First-principles data

With LDA, we obtain for a KHSe3(1 0 0) slab in P-1 (slab thickness = 12.6 Å) an electron affinity (EA) of 3.99 eV.
Calculations on the (11-20) surface of NaSe in P63/mmc (11.6 Å film) with LDA yield an electron affinity (EA) of 3.85 eV.
Experimentally, Zn0.8Mg0.2O (P63mc) has an electron affinity of 3.7 eV (film, UPS and UV-vis Tauc gap). With TASK, we obtain for the (010) surface of MgZn4O5 in Immm (8.5 Å film) an electron affinity (EA) of 2.00 eV.
Calculations on a BaAgSF(1 0 0) slab in P4/nmm (slab thickness = 12.6 Å) with PBEsol yield an electron affinity (EA) of 2.60 eV.
With WC, we obtain for an YBiO3(0001) slab in R-3 (slab thickness = 9.8 Å) an electron affinity (EA) of 3.91 eV.
With PBEsol, we obtain for a Sc2MoO6(0 0 1) slab in P42/mnm (slab thickness = 13.9 Å) an electron affinity (EA) of 2.67 eV.
Calculations on the (100) surface of GaAl4N5 in I-4 (3.5 Å film) with HSE06 yield an electron affinity (EA) of 4.55 eV.
With r2SCAN+D3(BJ), we obtain for a sheet of Sn3Ge2S5Se5 in Cm (number of layers: 2) (remark: doubtful) an electron affinity (EA) of 5.42 eV.
With sX-LDA, we obtain for a SrCaHgP2(1 0 0) slab in Cmc21 (slab thickness = 8.5 Å) an electron affinity (EA) of 3.31 eV.
With r2SCAN, we obtain for the (010) surface of AgTlS in Pnma (6.5 Å film) an electron affinity (EA) of 3.78 eV.
Calculations on a Cd3S2Se(0 1 0) slab in Cc (slab thickness = 10.9 Å) with TM yield an electron affinity (EA) of 4.37 eV.
Calculations on a half-Heusler ZrPdGe(1 1 0) slab (slab thickness = 8.6 Å) with LAK yield an electron affinity (EA) of 3.78 eV.